Computed values

MnFe2Pt2Co7 (Pmm2); PET-OMat-S (machine-learned potential); shear modulus (Hill average) 66.94 GPa; Young's modulus (Hill average) 175.2 GPa; Poisson's ratio (Hill average) 0.308; longitudinal speed of sound in a polycrystal 4.649 km/s; transverse speed of sound in a polycrystal 2.448 km/s; elastic Debye temperature 355.9 K
ordered CuGa0.5In0.5O2 (P-3m1); MACE-MPA-0 (machine-learned potential); shear modulus (Hill average) 43.82 GPa; Young's modulus (Hill average) 118.1 GPa; elastic constant C11 176.9 GPa; elastic constant C12 83.62 GPa; elastic constant C13 87.24 GPa; elastic constant C33 336.9 GPa
CrNbCN (R3m); PET-OMat-S (machine-learned potential); shear modulus (Hill average) 70.40 GPa; Young's modulus (Hill average) 193.5 GPa; elastic constant C11 460.6 GPa; elastic constant C12 188.1 GPa; elastic constant C13 166.2 GPa; elastic constant C33 363.4 GPa
PdRh3 (Pm-3m); PET-OMat-S (machine-learned potential); shear modulus (Hill average) 103.6 GPa; Young's modulus (Hill average) 268.6 GPa; elastic constant C11 316.2 GPa; elastic constant C12 172.3 GPa; elastic constant C44 132.2 GPa; Poisson's ratio (Hill average) 0.297
LiCuS (P-42m); PET-OMat-S (machine-learned potential); shear modulus (Hill average) 31.53 GPa; Young's modulus (Hill average) 82.25 GPa; highest zone-centre vibration of the computed cell 441.6 cm⁻¹; energy relative to the F-43m order 17.51 meV/atom
GeHfO3 (Pm-3m); GGA-PBEsol; shear modulus (Hill average) 77.99 GPa; Young's modulus (Hill average) 204.8 GPa; elastic constant C11 381.1 GPa; elastic constant C12 82.77 GPa; elastic constant C44 48.96 GPa
LiIrAl2 (Fm-3m), keeping the LiIrGa2 lattice; PET-OMat-S (machine-learned potential); shear modulus (Hill average) 56.07 GPa; Young's modulus (Hill average) 145.4 GPa; elastic constant C11 150.6 GPa; elastic constant C12 103.0 GPa; elastic constant C44 98.33 GPa; Poisson's ratio (Hill average) 0.296
ScInO3 (R3c); MACE-MPA-0+D3(BJ) (machine-learned potential); shear modulus (Hill average) 73.28 GPa; Young's modulus (Hill average) 192.2 GPa; elastic constant C11 283.4 GPa; elastic constant C12 141.7 GPa; elastic constant C13 110.9 GPa; elastic constant C33 242.9 GPa
MgCuSe2 (Pmn21); PET-OMat-S (machine-learned potential); shear modulus (Hill average) 6.75 GPa; Young's modulus (Hill average) 19.41 GPa
ordered Sn0.5Ge0.5 (P63mc); GFN1-xTB (tight binding); shear modulus (Hill average) 23.95 GPa; Young's modulus (Hill average) 64.01 GPa; elastic constant C11 99.39 GPa; elastic constant C12 51.30 GPa; elastic constant C13 41.90 GPa; elastic constant C33 117.1 GPa
rutile SnO2 (P42/mnm); GGA-PBEsol; shear modulus (Hill average) 89.47 GPa; Young's modulus (Hill average) 232.6 GPa; elastic constant C11 233.1 GPa; elastic constant C12 164.2 GPa; elastic constant C13 144.7 GPa; vs expt.: shear modulus = 98 GPa (polycrystal, ultrasonic), Young's modulus = 263 GPa (298 K), C11 = 262 GPa (single crystal, ultrasonic pulse superposition), C12 = 177.2 GPa (single crystal), C13 = 155.5 GPa (cassiterite (rutile structure), 298 K)
PtInGa (F-43m); PET-OMAD-S (machine-learned potential); shear modulus (Hill average) 21.50 GPa; Young's modulus (Hill average) 60.40 GPa; elastic constant C11 132.4 GPa; elastic constant C12 91.72 GPa; elastic constant C44 22.30 GPa; Poisson's ratio (Hill average) 0.404
ordered In0.5Ga0.5N (P4/mmm), keeping the InScN2 lattice; MACE-MPA-0 (machine-learned potential); shear modulus (Hill average) 86.59 GPa; Young's modulus (Hill average) 213.3 GPa; elastic constant C11 277.0 GPa; elastic constant C12 29.57 GPa; elastic constant C13 95.28 GPa; elastic constant C33 198.8 GPa
NiCuAl2 (P2/m); EAM (force field) (remark: doubtful: it relaxed to a cell whose proportions differ from the given one's by over 8%); shear modulus (Hill average) 29.47 GPa; Young's modulus (Hill average) 79.24 GPa; Poisson's ratio (Hill average) 0.344; longitudinal speed of sound in a polycrystal 4.902 km/s; transverse speed of sound in a polycrystal 2.389 km/s; elastic Debye temperature 330.3 K
hcp Cu; EAM (force field); shear modulus (Hill average) 45.05 GPa; Young's modulus (Hill average) 122.3 GPa; elastic constant C11 221.5 GPa; elastic constant C12 127.5 GPa; elastic constant C13 80.80 GPa; elastic constant C33 265.0 GPa; vs expt.: Cu (Fm-3m): shear modulus = 44.1 GPa (291 K), Young's modulus = 117 GPa (hard temper)
Ta2NbC3 (P-62m); PET-OMat-S (machine-learned potential); shear modulus (Hill average) 134.7 GPa; Young's modulus (Hill average) 345.0 GPa; elastic constant C11 405.4 GPa; elastic constant C12 191.6 GPa; elastic constant C13 144.1 GPa; elastic constant C33 611.5 GPa
Pd2CoPtGe4 (Pm); MACE-MPA-0 (machine-learned potential); shear modulus (Hill average) 49.86 GPa; Young's modulus (Hill average) 133.1 GPa; Poisson's ratio (Hill average) 0.335; longitudinal speed of sound in a polycrystal 4.475 km/s; transverse speed of sound in a polycrystal 2.229 km/s; elastic Debye temperature 297.6 K
Fe4PtNi2 (R-3m); EAM (force field); shear modulus (Hill average) 65.78 GPa; Young's modulus (Hill average) 176.6 GPa; elastic constant C11 319.9 GPa; elastic constant C12 139.2 GPa; elastic constant C13 104.2 GPa; elastic constant C33 341.6 GPa
PdCo3GeSi3 (Pm); SevenNet-l3i5 (machine-learned potential) (remark: doubtful: it relaxed to a cell whose proportions differ from the given one's by over 8%); shear modulus (Hill average) 44.64 GPa; Young's modulus (Hill average) 122.0 GPa
SnGe13 (Cm); SevenNet-l3i5 (machine-learned potential); shear modulus (Hill average) 24.09 GPa; Young's modulus (Hill average) 63.38 GPa
HfO2 (Pbca); GGA-PBEsol; shear modulus (Hill average) 76.17 GPa; Young's modulus (Hill average) 202.1 GPa; Poisson's ratio (Hill average) 0.327; longitudinal speed of sound in a polycrystal 5.741 km/s; transverse speed of sound in a polycrystal 2.911 km/s; vs expt.: HfO2 (P21/c): shear modulus = 109.2 GPa (powder, sonic resonance at room temperature); HfO2 (phase not stated): Young's modulus = 220 GPa, Poisson's ratio = 0.2
ordered Cd0.5Zn0.5S0.5Se0.5 (P3m1), keeping the HgZnSSe lattice; GGA-PBEsol; shear modulus (Hill average) 21.80 GPa; Young's modulus (Hill average) 58.24 GPa; elastic constant C11 88.19 GPa; elastic constant C12 45.93 GPa; elastic constant C13 39.03 GPa
YGaN2 (R-3m); AM05 (remark: doubtful: the cell is unstable against strain in DFT); shear modulus (Hill average) 58.95 GPa; Young's modulus (Hill average) 159.5 GPa; elastic constant C11 323.9 GPa; elastic constant C12 137.5 GPa; elastic constant C13 94.97 GPa; elastic constant C33 327.8 GPa
TiSiC2 (P63mc); PET-OMat-S (machine-learned potential); shear modulus (Hill average) 79.76 GPa; Young's modulus (Hill average) 208.4 GPa; elastic constant C11 327.9 GPa; elastic constant C12 107.0 GPa; elastic constant C13 121.6 GPa; elastic constant C33 264.2 GPa